First-principles data

* LiBrF2 (P63/mmc): r²SCAN atomic volume 15.2 Å³/atom
* rock-salt YP (Fm-3m): BLYP atomic volume 23.9 Å³/atom [experiment: volume = 22.69 Å³/atom (diffraction)]
* cubic Rh<sub>7</sub>Co (Fm-3m, cubic): HISS (remark: not the ground state) atomic volume 13.4 Å³/atom
* tetragonal NaRbTe (P4/nmm, tetragonal): PBEsol+D3 atomic volume 35.8 Å³/atom
* orthorhombic Ag<sub>4</sub>Au<sub>3</sub> (Immm, orthorhombic): r²SCAN atomic volume 17.4 Å³/atom
* trigonal MoTaSiC<sub>3</sub> (P3m1, trigonal): PET-OMat-S (machine-learned potential) atomic volume 12.6 Å³/atom
* hexagonal CdBaOS (P6<sub>3</sub>mc, hexagonal): r²SCAN+D3(BJ)-ATM atomic volume 23.6 Å³/atom
* trigonal Al<sub>3</sub>P<sub>2</sub>As (P3m1, trigonal), uniaxial strain ∥ [1-100]: +1.5%: WC atomic volume 21.4 Å³/atom
* orthorhombic GaAg<sub>2</sub>Pd (Fmmm, orthorhombic): PET-OMat-S (machine-learned potential) atomic volume 16.6 Å³/atom
* orthorhombic SnCdS<sub>2</sub> (Amm2, orthorhombic): rVV10 atomic volume 23.9 Å³/atom
* orthorhombic Si<sub>2</sub>CN<sub>4</sub> (Aea2, orthorhombic): r²SCAN atomic volume 13.2 Å³/atom
* tetragonal Ti<sub>2</sub>YN<sub>3</sub> (I4/mmm, tetragonal): r²SCAN+SOC atomic volume 11.3 Å³/atom
* tetragonal VTiSi (P4/nmm, tetragonal): AM05 atomic volume 14.1 Å³/atom
* monoclinic Au<sub>2</sub>ScLuO<sub>6</sub> (P2/m, monoclinic), +1.5% isotropic strain within the (100) plane: PBEsol atomic volume 13.6 Å³/atom
* rhombohedral Ge<sub>2</sub>Sc<sub>2</sub>S<sub>2</sub>Te<sub>3</sub> (R3m, rhombohedral): r²SCAN+rVV10 atomic volume 25.2 Å³/atom
* rhombohedral ZnBeS<sub>2</sub> (R3m, rhombohedral), -1.6% isotropic strain within the (0001) plane: r²SCAN atomic volume 16.6 Å³/atom